DFT results

At the PET-OMat-S (machine-learned potential) level, Pd2GeSi (P21/m) shows a heat of formation of -0.5 eV/atom.

At the DFT (PBE) level, spinel cobaltosic oxide (+1.8% shear strain between [001] and [110]) shows a magnetic moment per atom of 0.0 Bohr magnetons per atom.

At the DFT (PBE) level, Sc2GaAl3N6 (Cm) (+2% biaxial strain in the (100) plane, other dimensions held) shows a calculated band gap of 1.1 eV.

According to r2SCAN meta-GGA, TaMo (R-3m) has an electronic DOS in a window of about ±0.2 eV centered on the Fermi energy of 0.763 states/eV per atom.

According to DFT (PBE), NiO (Fm-3m) (-3% biaxial strain in the (110) plane) has an electronic DOS in a window of about ±0.2 eV centered on the Fermi energy of 0.599 states/eV per atom, a mean Fermi velocity ⟨vF⟩ of 3.126 10⁵ m/s, a spin polarization around the Fermi energy of 0.83 %, a max. atomic spin moment ms of 1.391 Bohr magnetons, a total energy per atom referenced to zero strain of 12.14 meV atom⁻¹ and a half-trace of the in-plane stress tensor (compression negative) of -7.019 GPa. Experimentally, unstrained NiO (Fm-3m) has an ordered moment of 1.81 μB (for Ni, neutron diffraction).

According to DFT (PBEsol), ZnHgTe2 (P-4m2) has an average volume per atom of 31 A^3/atom.

At the DFT (PBEsol) level, Ti2ZrHfO8 (Pm) shows an electron band mass of 0.98 m_0.

According to CHGNet 0.3.0 (machine-learned potential), YNaAsBr (P4/mmm) has an average volume per atom of 25 A^3/atom.

At the DFT (PBE) level, MgZn2O3 (P-3m1) shows a total-energy difference E − E(ordered P2/m) of 1.739 meV atom⁻¹.

At the DFT (PBE) level, fcc copper shows an electronic DOS in a window of about ±0.2 eV centered on the Fermi energy of 0.305 states/eV per atom, a mean Fermi velocity ⟨vF⟩ of 10.87 10⁵ m/s, a G_Hill of 50.78 GPa, an E_Hill of 136.1 GPa, an elastic stiffness coefficient c11 of 176.7 GPa and an elastic stiffness coefficient c12 of 124.3 GPa. Experiment gives Cu (Fm-3m) a shear modulus of 48 GPa (fcc), a Young's modulus of 117 GPa (fcc), a C11 of 168.4 GPa (single crystal, 300 K) and a C12 of 122.1 GPa (fcc).

According to DFT (PBEsol), Sr2TiCoO6 (P4/mmm) (+3% uniaxial strain along [001]) has a mean transverse normal strain of -0.746 %.

At the DFT (PBEsol) level, ZrGe3O8 (C222) (-1% biaxial strain in the (100) plane) shows an average volume per atom of 11 A^3/atom.